Calculated properties

Ge3KP3 (#26), (001)-plane biaxial strain: +2.4%, cell clamped out of plane
functional: HSE03
calculated smallest direct gap: 1.591 eV

Ruddlesden–Popper Ba3O7Zr2
functional: HSE03
calculated smallest direct gap: 4.596 eV

Al2N4SnZn (#6)
functional: GW (G0W0@PBE)
calculated smallest direct gap: 1.829 eV

MgZnO2 (P-4m2)
functional: PBEsol
calculated smallest direct gap: 1.883 eV
lab value: MgZnO2 (alloy, P63mc): band gap 4.5 eV (film)

wurtzite gallium nitride
functional: revPBE
calculated smallest direct gap: 1.651 eV
lab value: band gap 3.4 eV (2H)

SrCaHf2O6 (P4/mmm), on the lattice of SrPbHf2O6
functional: HSE06@PBE
calculated smallest direct gap: 5.875 eV

PbS2Se2Sn3, 2D sheet, ε_biax = -1.5% in plane
functional: PBE0@PBE
calculated smallest direct gap: 2.277 eV

AsCl2Mg4N (#119)
functional: AM05
calculated smallest direct gap: 1.299 eV

α-calcium fluoride
functional: HSE06@PBE
calculated smallest direct gap: 9.795 eV
lab value: smallest direct gap 12.1 eV (far-UV reflectance)

AlAsIn2P2 (#119)
functional: PBE0@PBE
calculated smallest direct gap: 2.230 eV

Cl3Li2N3NaSc3 (#8), (010)-plane biaxial strain: +2.4%, cell clamped out of plane
functional: r2SCAN+rVV10
calculated smallest direct gap: 3.880 eV

bismoclite (bismuth chloride oxide)
functional: HSE06@PBE
calculated smallest direct gap: 4.108 eV
lab value: smallest direct gap 3.5 eV (298 K, optical absorption)

AlPSe4 (#23)
functional: PBE+D3(BJ)
calculated smallest direct gap: 1.296 eV

Sn3GeO4 (P21), -1% biaxial strain in the (010) plane
functional: HSE06@PBE
calculated smallest direct gap: 2.185 eV

As2OSi2 (#36)
functional: PBEsol+D3(BJ)
calculated smallest direct gap: 1.260 eV

Al2Ga5InN8 (#111)
functional: HSE06
calculated smallest direct gap: 3.063 eV